At the PET-MAD-S 1.6 (machine-learned potential) level, intermetallic NiCu$_{2}$ in I4/mmm (biaxially strained by +0.8% in the (001) plane) shows a mean atomic volume of 11.1 Å³ per atom.
In the lab, Ti3Ga (P63/mmc) shows a volume of 16.54 Å³/atom (diffraction). At the PET-OMat-S (machine-learned potential) level, D019 Ti3Ga in P63/mmc shows a mean atomic volume of 16.4 Å³ per atom.
According to LDA, ordered Sc$_{0.8}$In$_{0.2}$N in R$\bar{3}$m (-0.5% uniaxial strain parallel to [11$\bar{2}$0]) has a mean atomic volume of 11.2 Å³ per atom.
At the r2SCAN level, TiTaC$_{2}$ (titanium tantalum carbide) in C2/m (+0.75% uniaxial strain parallel to [001]) shows a mean atomic volume of 10.7 Å³ per atom.
At the PBE level, MnRh6Co in P-6m2 (-3.6% uniaxial strain along [1-100]) shows a mean atomic volume of 13.4 Å³ per atom.
In the lab, CdS (F-43m) shows a volume of 24.81 Å³/atom (diffraction). At the PBEsol level, cubic CdS in F$\bar{4}$3m shows a mean atomic volume of 24.7 Å³ per atom.
According to PBE, WSe$_{3}$ (tungsten selenide) in P$\bar{4}$2$_{1}$m has a mean atomic volume of 43.2 Å³ per atom.
At the PBE level, ordered CuIn$_{0.5}$Al$_{0.5}$O$_{2}$ in P$\bar{3}$m1 (-0.5% uniaxial strain parallel to [0001]) shows a mean atomic volume of 12.2 Å³ per atom.
At the PBE level, Pt$_{5}$NiGe$_{2}$Si in Pm shows a mean atomic volume of 15.0 Å³ per atom.
According to PBE+D3(BJ), NbPt$_{2}$S$_{2}$Te$_{4}$ in P3m1 (biaxially strained by +2% in the (0001) plane) has a mean atomic volume of 22.8 Å³ per atom.
At the PBE level, PbCdSeTe in R3m (-1.5% biaxial strain in the (0001) plane) shows a mean atomic volume of 28.7 Å³ per atom.
At the PBE+D3 level, wurtzite-derived ZnSiN$_{2}$ (-2% uniaxial strain parallel to [001]) shows a mean atomic volume of 10.3 Å³ per atom.
According to PET-OMat-S (machine-learned potential), FePtAs (iron platinum arsenide) in P$\bar{6}$2m has a mean atomic volume of 14.9 Å³ per atom.
At the PET-OMat-S (machine-learned potential) level, ordered Zr$_{0.5}$Ti$_{0.5}$Si in P2$_{1}$/m (biaxially strained by -1.5% in the (100) plane) shows a mean atomic volume of 16.1 Å³ per atom.
At the LDA level, AgBiO$_{2}$ (silver bismuth oxide) in C2/m (+2.4% uniaxial strain parallel to [001]) shows a mean atomic volume of 17.6 Å³ per atom.
At the PBE+D3 level, Al4P2AsSb in Pmm2 (at 1.5 GPa) shows a mean atomic volume of 22.8 Å³ per atom.